Compound, Space group, Functional, ΔEf [eV atom⁻¹], observed
zinc diarsenide, Pa-3, DFT-LDA, 0.12, "ZnAs2 (P21/c): formation enthalpy = -73.61 kJ/mol, or -0.2543 eV/atom (emf of a molten-salt cell)"